{"compound": "rhombohedral LaFeO3", "space_group": "R-3c", "expt.": "LaFeO3 (Pnma): highest zone-centre phonon 642 cm⁻¹ (at 80 K, by Raman scattering, on a powder)", "method": "harmonic phonons in HSE06 (as a correction to r2SCAN's, with PBEsol+U's Born charges)", "highest phonon at Γ without the LO shift by HSE06 [cm⁻¹]": 701, "most imaginary phonon (negative, or 0 if there is none) by HSE06 [cm⁻¹]": -34, "lowest optical phonon at Γ (negative if imaginary) by HSE06 [cm⁻¹]": -34, "lowest phonon among the waves that double the cell (negative if imaginary) by HSE06 [cm⁻¹]": 49, "top of the phonon spectrum by HSE06 [cm⁻¹]": 701}
{"compound": "KSrLaWO6", "space_group": "P42/nnm, no. 134", "method": "harmonic phonons in HSE06 (as a correction to r2SCAN's)", "highest phonon at Γ without the LO shift by HSE06 [cm⁻¹]": 857, "most imaginary phonon (negative, or 0 if there is none) by HSE06 [cm⁻¹]": -66, "lowest optical phonon at Γ (negative if imaginary) by HSE06 [cm⁻¹]": -66, "lowest phonon among the waves that double the cell (negative if imaginary) by HSE06 [cm⁻¹]": -52, "top of the phonon spectrum by HSE06 [cm⁻¹]": 857}
{"compound": "Ba2MnTiO6", "space_group": "Fm-3m, no. 225", "method": "harmonic phonons in HSE06 (as a correction to r2SCAN's, with PBEsol+U's Born charges)", "highest phonon at Γ without the LO shift by HSE06 [cm⁻¹]": 732, "most imaginary phonon (negative, or 0 if there is none) by HSE06 [cm⁻¹]": -171, "lowest optical phonon at Γ (negative if imaginary) by HSE06 [cm⁻¹]": -171, "lowest phonon among the waves that double the cell (negative if imaginary) by HSE06 [cm⁻¹]": -157, "highest phonon by HSE06 [cm⁻¹]": 735}